Calculated properties

Within GGA-PBEsol, the Hf_{Zr} defect in C15 ZrMo2 (sublattice concentration 1/8) is found to have a density of states within about 0.4 eV of the Fermi level of 0.620 states/eV per atom.
Within TPSS, the V_{Te}× defect (site 2 of 2) in ordered GeS0.5Te0.5 (space group Cm) (32-atom simulation cell, with respect to the elemental phases) (remark: doubtful: it includes the strain energy of another functional's geometry) is found to have a formation energy of 1.3 eV.
Within AM05, a neutral Ni vacancy (16-fold site) in AuBe5-type ZrNi5 (space group F-43m) (24-atom cell) (remark: doubtful) is found to have a density of states within about 0.4 eV of the Fermi level of 1.137 states/eV per atom and a spin polarisation near the Fermi level of -7.67 %.
Within WC, a freestanding sheet of CdBr2 is found to have an electron affinity of 4.0 eV.
In substituting for Ta in TaSiC2 (space group P3m1) (1 in 9) was studied in r²SCAN, where its lattice constant a equals 3.217 Å, its lattice constant c equals 5.535 Å, its mean distance from the doped site to its 4 nearest neighbours equals 2.220 Å and its change in volume per atom equals 0.663 %.
Within GGA-PBEsol, Sc3C2F (space group P-3m1) is found to have a volume of 13 Å³ per atom.
The (110) face of chalcopyrite CuAlSe2 (3.9 Å slab) was studied in GGA-PBE (remark: doubtful: it includes the strain energy of another functional's geometry), where its surface energy equals 0.3 J/m².
Within SevenNet-0 (machine-learned potential), In2Al2SiO8 (space group C2/m) is found to have a bulk modulus of 146 GPa.
The (111) face of cubic SrF2 (13.3 Å slab) was studied in PW91, where its calculated smallest direct gap equals 6.765 eV.
The (010) surface of MgAl4 (space group P-1) (9.4 Å film) was studied in GGA-PBEsol, where its density of states within about 0.2 eV of the Fermi level equals 0.475 states/eV per atom.
Within r2SCAN+D3(BJ), the Zr_{Hf} defect (site 3 of 3) in Hf3S5Se (space group P3m1) (sublattice concentration 1/12) is found to have a lattice constant a of 3.644 Å, a lattice constant c of 17.76 Å, a mean distance from the doped site to its 6 nearest neighbours of 2.612 Å and a change in volume per atom of 0.154 %.
The (100) face of beta-Ga2O3 (6.0 Å slab) was studied in PBEsol+D3, where its ionization energy equals 7.1 eV.
Within GGA-PBEsol, AgTlI2 (space group I4/mcm) is found to have a volume of 32 Å³ per atom. Experimentally, it has a volume of 33.30 Å³/atom (diffraction).
Li4WO4 (space group I4/m) was studied in GGA-PBE, where its lattice constant a equals 7.792 Å, its lattice constant c equals 3.103 Å, its density equals 4.857 g/cm³, its mean distance to the nearest neighbour equals 1.921 Å and its shortest distance between two atoms equals 1.918 Å.
Sb substituting for Sn (site 1 of 2) in NaLiSn4As4 (space group P-1) (1 in 12) was studied in GGA-PBE, where its density of states within about 0.4 eV of the Fermi level equals 0.253 states/eV per atom.
The (100) face of Ge5Sn (space group I-4m2) (H-terminated 8.2 Å slab) was studied in GGA-PBEsol, where its surface energy relative to the bulk and H2 molecules equals 0.377 J/m².
Within GGA-PBEsol, the O_{N} defect (site 4 of 6) in ordered In0.5Al0.5N (space group Cm) (sublattice concentration 1/18) is found to have a lattice constant a of 12.21 Å, a lattice constant b of 3.306 Å, a lattice constant c of 7.941 Å, a mean distance from the doped site to its 4 nearest neighbours of 2.075 Å and a change in volume per atom of 0.632 %.
The (110) face of galena (PbS) (12.5 Å slab) was studied in GGA-PBE, where its electron affinity equals 3.3 eV. As measured, PbS (Fm-3m) has an electron affinity of 4.6 eV (300 K).
The P_{S} defect (site 1 of 2) in Cd3SSe2 (space group Cm) (sublattice concentration 1/6) was studied in BLYP (remark: doubtful), where its net spin moment of the cell equals 0.403 μB and its largest spin moment on one atom equals 0.152 μB.
The (100) surface of MgZn3S4 (space group Pmn21) (5.7 Å film) was studied in PBE+D3(BJ), where its electron affinity equals 2.7 eV.
Within LDA, the V_{H}× defect (14-fold site) in La2H5 (space group I41/amd) (supercell of 28 atoms, under lanthanum-rich conditions) (remark: doubtful: it includes the strain energy of another functional's geometry) is found to have a formation energy of -0.4 eV.
Pb3CdS4 (space group R-3m) was studied in PET-OMat-S (machine-learned potential), where its lowest optical phonon at the zone centre (negative if imaginary) equals 35.96 cm⁻¹.
Within GGA-PBEsol, the V_{Si}× defect (site 1 of 2) in NbSi2C3 (space group P3m1) (supercell of 24 atoms) (remark: doubtful) is found to have a density of states within about 0.4 eV of the Fermi level of 0.394 states/eV per atom.
Within GGA-PBEsol, YSc2Al2N5 (space group Immm) is found to have an electron effective mass of 0.31 electron masses.